We ran DFT (PBE) on VNbO4 (space group P21/c) and found that its density of electronic states g(E) within roughly 0.4 eV on either side of the Fermi level is 0.542 states/eV per atom, its spin polarisation in the vicinity of the Fermi level is 90.16 % and its largest on-site spin moment is 1.702 μB. When β-germanium nitride (+1% uniaxial strain along [0001]) is calculated with PET-MAD-S 1.6 (machine-learned potential), the atomic volume is 12.4 Å³/atom. When 3C-SiC (space group F-43m) is calculated with SCAN (remark: without LO-TO splitting), the ω_max(Γ) is 789 cm-1. In experiments on it, the highest zone-centre phonon is 797.5 cm⁻¹ (3C (zinc blende), 292 K, FTIR reflectance). When 3R-copper aluminum oxide is calculated with PW91, the computed VBM–CBM gap is 1.81 eV. When orthorhombic ordered Ge0.25Si0.75O2 (space group Immm) (-4.5% uniaxial strain along [010]) is calculated with DFT-LDA, the computed VBM–CBM gap is 3.68 eV. When trigonal Al4Te2SeS (space group P3m1) is calculated with PET-OMAD-S+D3(BJ) (machine-learned potential), the GH is 23.00 GPa, the isotropic Young's modulus in the Voigt–Reuss–Hill (VRH) scheme is 56.73 GPa, the elastic stiffness c11 is 86.07 GPa, the elastic stiffness c12 is 23.03 GPa, the elastic stiffness c13 is 13.55 GPa and the elastic stiffness c33 is 56.14 GPa. When rhombohedral In2GaAl2Sb5 (space group R3m) is calculated with PET-MAD-S 1.6 (machine-learned potential), the softest optical mode frequency at q = 0 (negative if unstable) is 27.84 cm-1. We ran WC on a sheet of As2Te3 (+1.2% biaxial strain in its plane) and found that its electron effective mass m* is 0.10 mₑ. When cubic NaBiSe2 (space group Fd-3m) is calculated with PET-OMat-S (machine-learned potential), the atomic volume is 27.5 Å³/atom. We ran PBE+U on tetragonal Cs2MgNiF6 (space group P4/mmm) and found that its atomic volume is 15.3 Å³/atom. When tetragonal ordered In0.5Sc0.5N (space group P-4m2) (+1% biaxial strain in the (001) plane, other dimensions held) is calculated with DFT (PBEsol), the static dielectric constant ε0 is 12.6. When cubic In3Bi (space group Fm-3m) is calculated with PET-OMat-S (machine-learned potential), the atomic volume is 29.3 Å³/atom. We ran SCAN on Zn (space group P6/mmm) and found that its density of electronic states g(E) within roughly 0.2 eV on either side of the Fermi level is 0.261 states/eV per atom and its average band velocity magnitude at EF is 12.17 10⁵ m/s. When hexagonal GePbC2 (space group P-6m2) is calculated with DFT-LDA (remark: without LO-TO splitting), the ω_max(Γ) is 792 cm-1. We ran EAM (force field) on FeCo3Ni (space group Cm) (-0.75% biaxial strain in the (001) plane) and found that its elastic strain energy is 0.668 meV atom⁻¹ and its mean in-plane normal stress in the tension-positive convention is -1.515 GPa. When Hf2ZrTiS8 (space group P-42m) (at 2.5 GPa) is calculated with DFT-LDA, the atomic volume is 18.5 Å³/atom.